Computed values

compound & symmetry & experiment & theory & result \\
\hline
Pb3Cd4Te2I10 & P-3m1 & - & r2SCAN+rVV10 & theoretical minimum vertical gap between the valence and conduction bands 1.60 eV \\
SrCuScS3 & Cmcm & - & HSE06 & theoretical minimum vertical gap between the valence and conduction bands 2.13 eV \\
CaMo2O4 & Fd-3m & - & r2SCAN+U & theoretical minimum vertical gap between the valence and conduction bands 3.21 eV \\
KZn4P3 & P4/mmm, No. 123 & - & HSE06 & theoretical minimum vertical gap between the valence and conduction bands 1.07 eV \\
BeAl2C2 & P63mc, No. 186 & - & PBE & theoretical minimum vertical gap between the valence and conduction bands 2.38 eV \\
Ag2SrSiS4 & I-42m, No. 121 & - & HSE06 & theoretical minimum vertical gap between the valence and conduction bands 2.34 eV \\
RbNbO(AsO4)Cl & P4/nmm, No. 129 & - & HSE06 & theoretical minimum vertical gap between the valence and conduction bands 4.83 eV \\
Sr2SbI & R-3m, No. 166 & - & HSE06 & theoretical minimum vertical gap between the valence and conduction bands 2.01 eV \\
ZrRhBi & F-43m, No. 216 & - & HSE06 & theoretical minimum vertical gap between the valence and conduction bands 1.82 eV \\
SiOTe & R-3, No. 148 & - & PBE & theoretical minimum vertical gap between the valence and conduction bands 2.49 eV \\
BaAu2O4 & Cmmm & - & HSE06 & theoretical minimum vertical gap between the valence and conduction bands 3.53 eV; D_calc 7.94 g/cm³; signed distance to the hull of all other phases (positive above) 63 meV/atom \\
Cu2Mn3O8 & C2/m, No. 12 & - & r2SCAN & theoretical minimum vertical gap between the valence and conduction bands 0.78 eV \\
Na2CoO3 & Cmc21 & - & r2SCAN+U & theoretical minimum vertical gap between the valence and conduction bands 1.71 eV \\
NaZnN & I4/mmm, No. 139 & - & r2SCAN & theoretical minimum vertical gap between the valence and conduction bands 1.14 eV \\
BaCuSi2O6 & I4/mmm, No. 139 & - & HSE06 & theoretical minimum vertical gap between the valence and conduction bands 4.34 eV \\
CaAs & P-62m, No. 189 & - & HSE06 & theoretical minimum vertical gap between the valence and conduction bands 1.60 eV \\
O3-NaScO2 & R-3m & - & HSE06 & theoretical minimum vertical gap between the valence and conduction bands 6.58 eV; D_calc 3.55 g/cm³; signed distance to the hull of all other phases (positive above) -186 meV/atom \\
Ag2PbS2 & P-3m1, No. 164 & - & HSE06 & theoretical minimum vertical gap between the valence and conduction bands 1.18 eV \\
NaUO3 & Pnma, No. 62 & - & r2SCAN+U & theoretical minimum vertical gap between the valence and conduction bands 2.44 eV \\
RbLi2NbS4 & I-42m, No. 121 & - & HSE06 & theoretical minimum vertical gap between the valence and conduction bands 3.08 eV \\
PbTi2O6 & P-31m & - & r2SCANh & theoretical minimum vertical gap between the valence and conduction bands 2.76 eV; D_calc 6.53 g/cm³; signed distance to the hull of all other phases (positive above) 20 meV/atom \\
MgBe2H6 & C2, No. 5 & - & r2SCAN & theoretical minimum vertical gap between the valence and conduction bands 6.02 eV \\
ordered Mg0.5Zn0.5O & P3m1, No. 156 & Mg0.5Zn0.5O (alloy, P63mc): band gap = 4.5 eV (film) & r2SCAN & theoretical minimum vertical gap between the valence and conduction bands 2.49 eV \\
AgAuS & P4122, No. 91 & - & HSE06 & theoretical minimum vertical gap between the valence and conduction bands 2.76 eV \\